crystal, space group, case, method, result, observed
orthorhombic Mg₂Se₂TeZn, Cmc2₁, -, HSE06, "density ρ 4.047 g/cm^3; mean nearest-neighbour distance 2.545 angstrom; unit-cell parameter a 12.72 angstrom; b 7.396 angstrom; cell parameter along the c axis 6.970 angstrom; ⟨dNN⟩ (Zn site, 4-fold coordination) 2.570 angstrom", -
hexagonal NbTe₂, P6̄m2, under uniaxial strain of -1% in the [11̄00] direction, r2SCAN+D3(BJ)-ATM, electronic DOS in a window of about ±0.4 eV centered on the Fermi energy 0.745 states/eV per atom, -
tetragonal Bi₄Pt₄Ti₃, I4̄2m, ε_biax = +1% in the (100) plane, r²SCAN, theoretical energy band gap 0.4 eV, -
Mg2SiO4, P-3m1, -1.6% biaxial strain in the (0001) plane, MS2, theoretical min. direct gap 5.383 eV, unstrained Mg2SiO4 (Pnma): optical gap = 8.4 eV (optical absorption and reflectivity)
Ag2CdGeTe4, I-42m, -1.5% uniaxial strain along [100], PET-OMAD-S (machine-learned potential), V/N 31 Å3/atom, -
rhombohedral ordered In₀.₇₅Ga₀.₂₅Te₀.₅Se₀.₅, R3m, ε_biax = +1.2% in the (0001) plane, r2SCAN+D3(BJ), V/N 32 Å3/atom, -
PbSiAs2, P3m1, -, PBEsol, enthalpy of formation 0.3 eV/atom, -
monoclinic As₄HfNi₃PdZr₂, Pm, -, SevenNet-l3i5 (machine-learned potential), enthalpy of formation -0.8 eV/atom, -
monoclinic C₁₃H₁₁Br₂N₂Sb, Cm, ε_biax = +2% in the (001) plane, PBEsol, V/N 14 Å3/atom, "unstrained C13H11Br2N2Sb (Cm): volume = 12.23 Å³/atom (120 K, diffraction)"
orthorhombic CoCrTe, Cmcm, P = 4 GPa, r2SCAN+D3(BJ), theoretical energy band gap 0.0 eV, -
cubic Ag₃Cd, Pm3̄m, -, r²SCAN, V/N 18 Å3/atom, -
KB2SbO6, R-3, -, optB88-vdW, enthalpy of formation -2.2 eV/atom, -